Simulation summary

Compound & Space group & System & Method & Remark & Result & experimental value \\
\hline
Ag2CuSiSe4 & No. 121 & - & r2SCAN & - & density 5.543 g/cm³; mean distance to the nearest neighbour 2.393 Å; lattice constant a 5.524 Å; lattice constant c 12.24 Å; mean distance from the Cu site to its 4 nearest neighbours 2.415 Å & - \\
Pb2CoVO6 & No. 225 & at the lattice parameters of Pb2CoNbO6 & r2SCAN & doubtful: the cells may be in different spin or electronic states, so their differences needn't come from the stated change & mean distance to the nearest neighbour 2.084 Å & - \\
BaBi2 & No. 11 & - & PBEsol & - & density of states within about 0.2 eV of the Fermi level 0.264 states/eV per atom; shear modulus (Hill average) 18.30 GPa; Young's modulus (Hill average) 45.76 GPa; Poisson's ratio (Hill average) 0.250; longitudinal speed of sound in a polycrystal 2.533 km/s; transverse speed of sound in a polycrystal 1.462 km/s & - \\
SrZrF6 & No. 225 & - & r2SCAN & - & density 2.788 g/cm³; mean distance to the nearest neighbour 2.068 Å; lattice constant a 8.869 Å; mean distance from the Zr site to its 6 nearest neighbours 2.018 Å & - \\
Ba2AuN & No. 160 & - & r2SCAN & - & hole mass (harmonic mean over directions) 1.199 m_e; shear modulus (Hill average) 15.86 GPa; Young's modulus (Hill average) 41.98 GPa; energy relative to the R-3m structure 3.54 meV/atom; Poisson's ratio (Hill average) 0.324 & - \\
TiHfTaSe6 & No. 156 & - & rVV10 & - & elastic constant C33 48.57 GPa; elastic constant C44 13.24 GPa; Poisson's ratio (Hill average) 0.238 & - \\
Mg4In3Cd & P4/mmm & - & PET-OMat-S (machine-learned potential) & doubtful: it relaxed to a cell whose proportions differ from the given one's by over 8% & energy of formation -0.10 eV per atom & - \\
Mg3IrO6 & No. 148 & - & PBEsol & - & refractive index at 589 nm 1.582; refractive index at 193 nm 1.952 & - \\
Pd4Ag5 & No. 12 & - & LDA (VWN) & - & density of states within about 0.2 eV of the Fermi level 0.368 states/eV per atom & - \\
kesterite Cu2ZnGeS4 & - & -1% uniaxial strain parallel to [110] & r2SCAN & - & onset of strong absorption (10 per μm) 1.839 eV; reflectance at 589 nm 29.91 %; refractive index at 589 nm 3.074; extinction coefficient at 589 nm 0.973; refractive index at 193 nm 2.797; extinction coefficient at 193 nm 1.444 & unstrained Cu2ZnGeS4 (I-4): refractive index 2.65 (at 886 nm, variable-angle spectroscopic ellipsometry) \\
CdBiAsO5 & No. 2 & ε_biax = +3% in the (001) plane & LDA & - & mean electron mass 1.25 electron masses & - \\
SnO2 & No. 227 & - & DD-r2SCANH & - & calculated smallest direct gap 5.048 eV & SnO2 (P42/mnm): band gap 3.6 eV (bulk) \\
TaV2Ti2Si10 & No. 139 & - & PBEsol & - & calculated band gap 0.00 eV & - \\
VW3NiSi7 & Pmm2 & - & PET-OMat-S (machine-learned potential) & - & energy of formation 0.07 eV per atom & - \\
ScInO3 & No. 148 & - & PBEsol & - & lowest optical phonon at the zone centre (negative if imaginary) 126.1 cm⁻¹; mean electronic relative permittivity 4.419; long-wavelength refractive index (mean over directions) 2.102; birefringence (extraordinary less ordinary index) -0.163 & - \\
La3YLu2O9 & P3m1 & - & r2SCAN & - & volume 14.7 Å³ per atom & - \\
Lu4AsTe3 & No. 65 & - & OFR2 & - & density of states within about 0.2 eV of the Fermi level 0.383 states/eV per atom & - \\
Mg5Ir6Al & No. 71 & - & r2SCAN & - & lattice constant a 4.334 Å; lattice constant b 6.172 Å; lattice constant c 12.99 Å; density 12.44 g/cm³; mean distance to the nearest neighbour 2.624 Å & - \\
TiNb3S4Se4 & P3m1 & at 6 GPa & r2SCAN+D3(BJ)-ATM & - & calculated band gap 0.00 eV & - \\
TaSiGe & P3112 & - & r2SCAN & - & energy of formation -0.30 eV per atom & - \\
Co3AuAl4 & P3m1 & - & PBEsol+SOC & - & density of states within about 0.2 eV of the Fermi level 0.826 states/eV per atom; largest spin moment on one atom 1.406 μB; largest orbital moment on one atom, in size 0.084 μB & - \\
Hf2FeCu & No. 123 & - & HSE06 & - & volume 16.2 Å³ per atom & - \\
Ag2ZnI4 & No. 39 & - & HSE06 & - & calculated smallest direct gap 2.497 eV & - \\
KLiMnO2 & No. 12 & nonmagnetic calculation & HSE06 & - & calculated band gap 0.84 eV & - \\
SrCaAg4Ge2S8 & No. 16 & - & r2SCAN & - & energy of formation -0.86 eV per atom & - \\
C20H16Cl4Cu4N4 & No. 2 & - & r2SCAN+D3(BJ) & doubtful: two programs disagree under rVV10 & lattice constant a 7.188 Å & a = 7.425, b = 9.423, c = 9.496 Å (293 K, X-ray diffraction, on the paper's own axes) \\
Pb2Mg2SSe3 & No. 99 & - & SG4 & - & hole mass (harmonic mean over directions) 0.336 m_e & - \\
CsBrF6 & No. 166 & - & PBEsol & - & shear modulus (Hill average) 4.88 GPa; Young's modulus (Hill average) 12.81 GPa; elastic constant C11 18.95 GPa; elastic constant C12 7.56 GPa; elastic constant C13 7.39 GPa & - \\
Fe3Co3Ni4 & No. 156 & - & r2SCAN+rVV10 & - & net moment 1.68 μB per atom & Fe3Co3Ni4 (alloy, Fm-3m): saturation moment per atom 1.459 μB (saturation magnetisation from 60-300 K extrapolated to 0 K) \\
K2PdS2 & No. 36 & - & HSE06 & - & onset of strong absorption (10 per μm) 3.258 eV; reflectance at 589 nm 17.06 %; refractive index at 589 nm 2.407; extinction coefficient at 589 nm 0.000; refractive index at 193 nm 1.993; extinction coefficient at 193 nm 1.248 & - \\
SrMgCu4Sn2 & No. 166 & - & r2SCAN & - & energy of formation -0.15 eV per atom & - \\
Mn6CAs2 & No. 162 & under 10 GPa & mBEEF & doubtful: the cell isn't fully relaxed & calculated band gap 0.00 eV & - \\